Simulation summary

When Cu3N (cubic anti-ReO3, Pm-3m) is measured, the highest zone-centre phonon is 629.1 cm⁻¹ (film, FTIR reflectivity and transmissivity).
Task: estimate the PBE+D3 result for anti-ReO3 tricopper nitride (remark: without LO-TO splitting).
Answer: highest Γ-point phonon frequency 668 1/cm

Q: What does HSE06 with spin-orbit coupling give for Pb2V2O11Se2 (P-1) (at the r2SCAN geometry)?
A: The calculated minimum vertical gap between the valence and conduction bands is 3.68 eV.

In the lab, TaC (Fm-3m) shows a bulk modulus of 330 GPa.
Task: estimate the LDA result for cubic tantalum(IV) carbide.
Answer: K_0 361 GPa

Experimentally, VOCl (Pmmn) has a = 3.295 Å (powder X-ray Rietveld refinement, on the paper's own axes).
Task: estimate the r²SCAN result for vanadium oxymonochloride (Pmmn).
Answer: lattice parameter a 3.305 Å, b 3.755 Å and lattice parameter c 8.214 Å

Measurements on CsCl (Pm-3m) find a zone-centre TO phonon of 99 cm⁻¹ (infrared reflectivity oscillator fit).
Task: estimate the PBE0 result for alpha-CsCl (Pm-3m).
Answer: zone-center TO phonon frequency 81.2 1/cm

When CuCl2 (C2/m) is measured, the formation enthalpy is -223.4 kJ/mol (298 K).
Q: What does vdW-DF3-opt2 give for tolbachite (copper dichloride)?
A: The formation enthalpy is -0.7 eV/atom.

As measured, HgIn2Te4 (I-4) has a volume of 33.81 Å³/atom (diffraction).
Task: estimate the PBE0 result for HgIn2Te4 (I-42m).
Answer: mean atomic volume 36 A^3/atom

In experiments on MnSO4 (Cmcm), a = 5.267, b = 8.046, c = 6.848 Å (diffraction, on the paper's own axes).
Q: What does BLYP give for α-manganous sulfate?
A: The lattice parameter a is 5.375 Å, the b is 8.298 Å and the lattice parameter c is 7.027 Å.

In the lab, EuTe (Fm-3m) shows an optical gap of 2.0 eV (4f-5d edge, optical spectroscopy).
Task: estimate the HSEsol result for rock-salt europium monotelluride.
Answer: calculated bandgap 1.3 eV

Task: estimate the B3LYP result for scheelite-type barium tungsten oxide (I41/a) (remark: the highest polar mode's).
Answer: zone-center TO phonon frequency 804 1/cm

Task: estimate the vdW-DF2 result for cubic boron antimonide.
Answer: lattice parameter a 5.387 Å

Q: What does r2SCANh give for AuHf (P4/nmm)?
A: The formation enthalpy is -0.6 eV/atom.

When CoPdO2 (R-3m) is measured, the bulk modulus is 224 GPa (delafossite, 3rd-order Birch-Murnaghan fit, high-pressure XRD).
Task: estimate the r2SCAN0 result for delafossite palladium cobalt oxide.
Answer: K_0 247 GPa

Q: What does revTPSS give for CsCl-type CuSc?
A: The formation enthalpy is -0.2 eV/atom.

Q: What does r²SCAN give for blue gold (In2Au)?
A: The polycrystalline shear modulus G is 21.9 GPa, the tensile modulus (isotropic) is 59.2 GPa, the ν_iso is 0.354, the c11 is 91.8 GPa, the c12 is 55.6 GPa and the c13 is 55.6 GPa.

Q: What does PBEsol give for ilmenite NiTiO3 (R-3) (remark: the highest polar mode's)?
A: The zone-center TO phonon frequency is 634 1/cm.